Computed values

Hf6CoBi2 (space group P-62m) by DFT-r2SCAN → lattice parameter a 7.807 Å, length of lattice vector c 3.620 Å [experimental value: a = 7.778, c = 3.626 Å (polycrystal, powder XRD)]
w-GaN:La with La at 8.33% of cation sites, (0001) film at -2% biaxial strain, one quasi-random Ga44La4N48 cell by DFT-r2SCAN (remark: not checked against measurements) → lattice parameter a 3.191 Å, unit-cell dimension along the c axis 5.326 Å
Mg and Ta co-doped wurtzite AlN (25% and 12.5% of cation sites, respectively), stress-free, one quasi-random Al30Mg12Ta6N48 cell by DFT-HSE06 (remark: not checked against measurements) → lattice parameter a 3.220 Å, unit-cell dimension along the c axis 5.050 Å
ZB GaN containing 8.33% indium (cation basis), stress-free, one quasi-random Ga44In4N48 cell by DFT-PBEsol (remark: not checked against measurements) → lattice parameter a 4.538 Å
wurtzite Al0.75Sc0.25N with O on 6.25% of the anion sites and compensating vacancies on 2.08% of the cation sites, (0001) film at +1% biaxial strain, one quasi-random Al35Sc12N45O3 cell by r2SCAN+rVV10 (remark: not checked against measurements) → lattice parameter a 3.254 Å, unit-cell dimension along the c axis 4.951 Å
Zn and Mo co-doped wurtzite GaN (25% and 8.33% of cation sites, respectively), stress-free, one quasi-random Ga32Zn12Mo4N48 cell by DFT-r2SCAN (remark: not checked against measurements) → lattice parameter a 3.227 Å, unit-cell dimension along the c axis 5.230 Å
scandium-doped TiO2 anatase with interstitial hydrogen (1 Sc in place of Ti and 1 H_int in 16 formula units), lowest arrangement found, stress-free, space group Pm, the ideal anatase cell's axes a ≤ b by r2SCAN+rVV10 (remark: not checked against measurements) → lattice parameter a 3.785 Å, unit-cell dimension b 3.794 Å, length of lattice vector c 9.590 Å, V/Z 34.43 Å³, maximum lattice angle deviation from 90° 0.2 °
perovskite SrTiO3 with 1 Zn for Ti and 1 O vacancy in 4 formula units, lowest arrangement found, stress-free, space group Cm, pseudocubic axes a ≤ b ≤ c by DFT-PBEsol (remark: not checked against measurements) → lattice parameter a 3.892 Å, unit-cell dimension b 3.917 Å, length of lattice vector c 3.942 Å, V/Z 60.10 Å³, mean bridging-anion bond angle between neighbouring octahedra 166.2 °, maximum lattice angle deviation from 90° 0.7 °
(111)-oriented SrTiO3/LaAlO3 perovskite superlattice, 2 and 2 cation planes in turn, stress-free, space group P1, pseudocubic axes a ≤ b ≤ c by DFT-PBEsol (remark: not checked against measurements; functionals give different space groups) → lattice parameter a 3.835 Å, unit-cell dimension b 3.836 Å, length of lattice vector c 3.836 Å, V/Z 56.43 Å³, mean bridging-anion bond angle between neighbouring octahedra 168.4 °, maximum lattice angle deviation from 90° 0.1 °
Cu2As (space group P4/nmm) by DFT-r2SCAN → lattice parameter a 3.7798 Å, length of lattice vector c 5.8661 Å [experimental value: a = 3.788, c = 5.942 Å]
Ca and Ti co-doped wurtzite Al0.67Sc0.33N (4.17% and 4.17% of cation sites, respectively), stress-free, one quasi-random Al28Sc16Ti2Ca2N48 cell by DFT-HSE06 (remark: not checked against measurements) → lattice parameter a 3.303 Å, unit-cell dimension along the c axis 5.008 Å
polar orthorhombic (Pca21) HfO2 with Al on 12.5% of the cation sites and compensating vacancies on 3.12% of the O sites, (111) film at -2% biaxial strain, one quasi-random Hf28Al4O62 cell by DFT (LDA) (remark: not checked against measurements; a more distorted form of the stress-free polar phase is lower) → lattice parameter a 5.133 Å, cell length b 4.898 Å, unit-cell dimension along the c axis 4.936 Å